Computed values

1. B-Ta2O5 (C2/c), -3% uniaxial strain along [100]: r2SCAN atomic volume 12 Å^3/atom; vs expt.: unstrained Ta2O5 (Pmmm): volume = 12.73 Å³/atom (diffraction)
2. CoPd4Zn (P4/mmm), at 3 GPa: PBEsol atomic volume 13 Å^3/atom
3. In$_{2}$Ga$_{3}$P$_{4}$As (Cm, #8), P = 4 GPa: r2SCAN atomic volume 22 Å^3/atom
4. C4H9N (P21/c): r²SCAN+D3(BJ) atomic volume 7 Å^3/atom; vs expt.: volume = 8.10 Å³/atom (170 K, diffraction)
5. Hf$_{3}$Pt (Pm$\bar{3}$n, #223): TM atomic volume 19 Å^3/atom
6. ZrTiCoSi$_{2}$ (I$\bar{4}$m2, #119): r2SCAN atomic volume 15 Å^3/atom
7. InAlSe$_{2}$ (I$\bar{4}$2d, #122), P = 2 GPa: HSE06 atomic volume 26 Å^3/atom
8. Hf$_{4}$AlC$_{2}$Se (P$\bar{6}$m2, #187): PBEsol atomic volume 16 Å^3/atom
9. Sc$_{2}$V$_{3}$Rh (R$\bar{3}$m, #166): PBEsol atomic volume 16 Å^3/atom
10. MgCdGe$_{2}$O$_{4}$ (Pmm2, #25): r²SCAN+D3(BJ) atomic volume 14 Å^3/atom
11. AuPd$_{2}$CuSn$_{2}$ (P3m1, #156), uniaxial strain ε = +1% along [1$\bar{1}$00]: HSE12 atomic volume 17 Å^3/atom
12. Pb$_{3}$SnSe$_{2}$Te$_{2}$ (P4/mmm, #123), uniaxial strain ε = +0.75% along [110]: BLYP atomic volume 35 Å^3/atom
13. Sr$_{2}$Ni$_{6}$Sn (C2/m, #12), uniaxial strain ε = +0.5% along [100]: PBEsol atomic volume 16 Å^3/atom
14. Ca2FePtO6 (R-3): PBEsol atomic volume 11 Å^3/atom
15. Ag$_{5}$Cu$_{3}$ (P2/m, #10), +0.8% equibiaxial strain in (001): r2SCAN atomic volume 15 Å^3/atom
16. In3Al3As4P2 (Cm), at 1 GPa: PBEsol atomic volume 24 Å^3/atom
17. W$_{2}$Re$_{2}$S$_{5}$Te$_{3}$ (P3m1, #156), -1% equibiaxial strain in (0001): SCAN+rVV10 atomic volume 20 Å^3/atom
18. Rh2O3(II)-type Ga$_{2}$O$_{3}$: r2SCAN atomic volume 9 Å^3/atom; vs expt.: Ga2O3 (C2/m): volume = 10.44 Å³/atom (273 K, diffraction)
19. GePb$_{8}$C$_{3}$ (P3m1, #156): rev-vdW-DF2 atomic volume 26 Å^3/atom
20. rocksaline MgWN$_{2}$: r²SCAN+SOC atomic volume 10 Å^3/atom
21. C4H10Cl2N10Zn (C2/c): rVV10 atomic volume 11 Å^3/atom; vs expt.: volume = 11.06 Å³/atom (120 K, diffraction)
22. PbHg$_{3}$S$_{2}$Se$_{2}$ (Fmm2, #42): PET-OMat-S (machine-learned potential) atomic volume 31 Å^3/atom
23. chalcopyrite CuGaS2 (I-42d): vdW-DF3-opt2 atomic volume 19 Å^3/atom; vs expt.: volume = 18.75 Å³/atom (diffraction)
24. RbCuMnTe2 (I-4m2), +1.2% uniaxial strain along [001]: MACE-MPA-0 (machine-learned potential) atomic volume 30 Å^3/atom